Computed values

crystal, space group, system, theory, remark, result, experiment
Au, Fm-3m, "Co substituting for Au, 12.5% Co", GGA-PBE, -, DOS near EF (about ±0.4 eV) 0.574 states/eV per atom; spin polarization ratio near the Fermi energy -42.85 %; net spin magnetization integrated over the cell 1.948 μ_B; maximum site-projected spin moment 1.891 μ_B, -
orthorhombic Sr2Cu3NiAs4, C222, -, GGA-PBE, -, DOS near EF (about ±0.4 eV) 0.422 states/eV per atom; mixing energy relative to SrNi2As2 and SrCu2As2 in the I4/mmm structure 6.076 meV atom⁻¹, -
rock-salt ZrC, Fm-3m, -, GGA-PBEsol, -, DOS near EF (about ±0.4 eV) 0.163 states/eV per atom, -
Hf2SSe2Te, P3m1, "As substituting for Te, 1 in 4", r²SCAN+D3(BJ), "doubtful: the average over energy may be far from the value at the Fermi level itself, and can even change the other way", DOS near EF (about ±0.4 eV) 0.130 states/eV per atom, -
Hf2TiCN2, P3m1, -, GGA-PBEsol, -, DOS near EF (about ±0.4 eV) 0.298 states/eV per atom, -
Hf3Ti2N5, C2/m, "O substituting for N (site 1 of 3), 1 in 15", GGA-PBE, -, DOS near EF (about ±0.4 eV) 0.402 states/eV per atom, -
orthorhombic HfTa2C3, Immm, "B substitutional on C (B_C) (site 2 of 2), 6.67% B-doped", r2SCAN meta-GGA, -, DOS near EF (about ±0.4 eV) 0.257 states/eV per atom, -
hcp Co, P63/mmc, -, GGA-PBE, -, DOS near EF (about ±0.4 eV) 0.974 states/eV per atom; spin polarization ratio near the Fermi energy -49.54 %; maximum site-projected spin moment 1.561 μ_B, "ordered moment = 1.71 μB (powder, for Co)"
HfTiC2, R-3m, "N substituting for C, 1 in 14", AM05, -, DOS near EF (about ±0.4 eV) 0.166 states/eV per atom, -
FePt2Ni3, P4/mmm, -, GGA-PBEsol, -, DOS near EF (about ±0.4 eV) 1.257 states/eV per atom; spin polarization ratio near the Fermi energy -41.37 %; elastic tensor component C44 126.8 GPa; maximum site-projected spin moment 2.742 μ_B, -
monoclinic Hf2ZrSTe3Se2, Cm, -, DFT-LDA, -, DOS near EF (about ±0.4 eV) 0.229 states/eV per atom, -
TaMoS3Se, P3m1, -, PBE+D3(BJ), -, DOS near EF (about ±0.4 eV) 0.351 states/eV per atom, -
Si4C, I-4m2, -, rSCAN, -, DOS near EF (about ±0.4 eV) 0.073 states/eV per atom, -
rhombohedral In2CO, R3m, "neutral In vacancy defect (v_In) (next to 1 C and 3 O), cell size N_atoms = 28", vdW-DF-cx, -, DOS near EF (about ±0.4 eV) 0.249 states/eV per atom, -
monoclinic PbSi2CGe2, Cm, -, GGA-PBEsol, -, DOS near EF (about ±0.4 eV) 0.244 states/eV per atom, -
tetragonal HfZrC2, P4/mmm, -, LAK, -, DOS near EF (about ±0.4 eV) 0.117 states/eV per atom, -